{"compound": "monoclinic Ga1 O3 Sc1", "space_group": "Cm", "system": "neutral gallium monovacancy (6-fold site), relative to the pure elements, supercell of 30 atoms", "method": "DFT-PBE", "defect formation energy [eV]": 8.22}
{"compound": "S1 Sb8 Se6 Te5", "system": "freestanding sheet", "method": "DFT (LDA)", "remark": "doubtful", "electron affinity [eV]": 4.24}
{"compound": "orthorhombic C1 Ge2 Si2 Sn1", "space_group": "Imm2", "system": "(100) face, 5.6 Å thick layer", "method": "DFT (LDA)", "surface energy [J/m2]": 1.29}
{"compound": "L12 ScPd3", "method": "PET-OMat-S (machine-learned potential)", "volume [Å³/atom]": 16.1, "experimental value": "volume 15.50 Å³/atom (diffraction)"}
{"compound": "trigonal Mo1 Se4 Ta1", "space_group": "P-3m1", "system": "bismuth incorporated on the selenium sublattice (site 1 of 4), doped with 4.17% bismuth", "method": "rev-vdW-DF2", "remark": "doubtful: the average over energy may be far from the value at the Fermi level itself, and can even change the other way", "density of states within about 0.4 eV of the Fermi level [states/eV per atom]": 0.373}
{"compound": "orthorhombic zirconium disilicide", "space_group": "Fddd", "system": "(001) face, 11.2 Å thick layer", "method": "DFT-PBEsol", "surface energy [J/m2]": 1.87}
{"compound": "tetragonal niobium digermanide", "space_group": "I4/mmm", "system": "(001) face, 8.5 Å thick layer", "method": "SevenNet-0 (machine-learned potential)", "surface energy [J/m2]": 0.71}
{"compound": "tetragonal Co1 Ni1 Si6 Ti1", "space_group": "I4mm", "method": "SevenNet-0 (machine-learned potential)", "lowest optical phonon at the zone centre (negative if imaginary) [cm⁻¹]": 99.35}
{"compound": "trigonal Hf2 N6 Ta3 Zr1", "space_group": "P3m1", "system": "niobium incorporated on the tantalum sublattice (site 3 of 3), doped with 16.7% niobium", "method": "DFT (LDA)", "density of states within about 0.4 eV of the Fermi level [states/eV per atom]": 0.305}
{"compound": "BC8 carbon", "method": "DFT (LDA)", "calculated band gap [eV]": 2.42, "experimental value": "C (diamond, Fd-3m): band gap 5.4 eV (298 K)"}
{"compound": "orthorhombic lead sulfite", "space_group": "Pnma", "system": "(001) face, 10.2 Å thick layer", "method": "SevenNet-l3i5 (machine-learned potential)", "surface energy [J/m2]": 0.20}
{"compound": "IrRu2NiGe2", "space_group": "P-4m2", "method": "MACE-MPA-0 (machine-learned potential)", "energy of formation [eV/atom]": -0.11}
{"compound": "1T-SnSe2", "space_group": "P-3m1", "system": "sheet, 2 layers", "method": "DFT (LDA)", "calculated band gap [eV]": 0.63, "experimental value": "SnSe2 (P-3m1): band gap 1.0 eV (n-type)"}
{"compound": "SnZrGe2Si2N8", "space_group": "Pm", "system": "Al substituting for Ge (site 1 of 2), 1 in 6", "method": "HSE06+D3(BJ)", "remark": "doubtful", "net spin moment of the cell [μB]": 1}
{"compound": "Ge2 S1 Se1", "system": "freestanding sheet", "method": "DFT-r2SCAN", "electron affinity [eV]": 3.17}
{"compound": "α-quartz silica", "space_group": "P3_221", "system": "(0001) face, 7.3 Å thick layer", "method": "PBE0@PBE", "calculated band gap [eV]": 6.41, "experimental value": "SiO2 (P3221): optical gap 8.5 eV (the onset of absorption, not the exciton's peak, at 80 K, by optical absorption, on a single crystal)"}
{"compound": "γ-gallium selenide", "system": "freestanding sheet, 1 ML", "method": "MACE-MPA-0+D3(BJ) (machine-learned potential)", "cleavage energy [J/m2]": 0.32}
{"compound": "monoclinic S1 Se1 Zr1", "space_group": "Cm", "system": "freestanding sheet, 2 layers thick", "method": "rVV10", "mean distance to the nearest neighbour [Å]": 2.624, "height between the outermost atoms [Å]": 9.302, "mean spacing of the layers [Å]": 6.053}
{"compound": "trigonal zirconium ditelluride", "space_group": "P-3m1", "system": "freestanding sheet, 3 layers thick", "method": "DFT (LDA)", "work function [eV]": 5.14}
{"compound": "aluminum nitride", "system": "(10-10) face, 10.8 Å thick layer", "method": "PBE+D3(BJ)", "electron affinity [eV]": 2.90, "experimental value": "AlN (P63mc): electron affinity 1.9 eV"}
{"compound": "AlSb", "space_group": "P3m1", "system": "neutral Al vacancy, under +0.8% of biaxial strain in the (0001) plane, 36-atom cell, Al-rich", "method": "PET-OMat-S (machine-learned potential)", "defect formation energy [eV]": 2.48}
{"compound": "alumina", "system": "(100)-oriented slab, about 12 Å thick, with gallium in place of the outermost aluminum", "method": "DFT-PBE", "electron affinity [eV]": 3.64}
{"compound": "rhombohedral Mg2 S1 Se1", "space_group": "R3m", "system": "(11-20) face, 6.2 Å thick layer", "method": "HSE06@PBE", "ionization energy [eV]": 6.61}
{"compound": "rhombohedral H8 Hf1 V2 Zr1", "space_group": "R-3m", "method": "DFT (LDA)", "remark": "doubtful: it includes the strain energy of another functional's geometry", "energy of formation [eV/atom]": -0.56}
{"compound": "hexagonal Hf3 Sb1", "space_group": "P6_3/mmc", "method": "PET-MAD-S 1.6 (machine-learned potential)", "remark": "without LO-TO splitting", "top optical phonon [cm-1]": 164}
{"compound": "SrSnP", "space_group": "P4/nmm", "system": "(100) surface, 4.3 Å film", "method": "DFT-r2SCAN", "density of states within about 0.2 eV of the Fermi level [states/eV per atom]": 0.312}
{"compound": "trigonal Co2 Ir1 Ni1", "space_group": "P3m1", "method": "DFT-PBE", "density of states within about 0.4 eV of the Fermi level [states/eV per atom]": 1.186, "spin polarisation near the Fermi level [%]": -28.67, "largest spin moment on one atom [μB]": 1.724}
{"compound": "α-cadmium diphosphide", "method": "DFT-HSE06", "remark": "doubtful: the k-points may have missed a band edge, or a crossing of bands", "calculated widest gap near the Fermi level [eV]": 2.291, "calculated gap between filled and empty levels [eV]": 2.291, "experimental value": "CdP2 (phase not stated): band gap 1.93 eV (approximate)"}
{"compound": "Ni2GaBi", "space_group": "Pmc21", "method": "SevenNet-l3i5 (machine-learned potential)", "volume [Å³/atom]": 16.7}
{"compound": "trigonal C5 Si4 Sn1", "space_group": "P3m1", "system": "phosphorus incorporated on the carbon sublattice (site 3 of 5), sublattice concentration 1/20", "method": "PET-MAD-S 1.6+D3(BJ) (machine-learned potential)", "substitution energy [eV]": 0.74}
{"compound": "cubic ruthenium", "space_group": "Fm-3m", "system": "gold substitutional, sublattice concentration 1/27", "method": "DFT-PBE", "density of states within about 0.4 eV of the Fermi level [states/eV per atom]": 1.058}
{"compound": "Pt3Cd", "space_group": "Pm-3m", "system": "neutral C interstitial, 32-atom cell", "method": "DFT-PBEsol", "density of states within about 0.4 eV of the Fermi level [states/eV per atom]": 0.757}